Formula & Space group & Case & Theory & Remark & Result & expt. \\
\hline
Pd3Co2AgIn2 & R3m & - & HISS & - & net moment 0.66 μB/atom & - \\
Hg7Se5Te2 & R3m & - & WC & doubtful: it includes the strain energy of another functional's geometry & energy of formation -0.20 eV/atom & - \\
TiHfAsB & P6_3mc & - & r²SCAN & - & density of states within about 0.2 eV of the Fermi level 0.314 states/eV per atom; shear modulus (Hill average) 94.16 GPa; Young's modulus (Hill average) 233.7 GPa; elastic constant C11 231.4 GPa; elastic constant C12 84.53 GPa; elastic constant C13 111.5 GPa & - \\
MgSrSCl2 & P2/m & - & r2SCAN+rVV10 & - & mean distance from the Mg site to its 6 nearest neighbours 2.637 Å & - \\
lutetium lead carbide (Lu3PbC) & Pm-3m & - & r²SCAN & - & density 11.42 g/cm³; mean distance to the nearest neighbour 2.580 Å; lattice constant a 4.765 Å; mean distance from the Pb site to its 12 nearest neighbours 3.369 Å & - \\
trititanium aluminide & P6_3/mmc & - & WC & doubtful: it includes the strain energy of another functional's geometry & energy of formation -0.28 eV/atom & formation enthalpy -96 kJ/mol \\
ordered InAs0.375Sb0.625 & C222 & under uniaxial strain of -2.4% in the [100] direction & GGA-PBEsol & - & volume 24.9 Å³/atom & - \\
Cs2NiTeO6 & P-3m1 & at 4 GPa & HSE06 & - & theoretical band gap 3.11 eV & - \\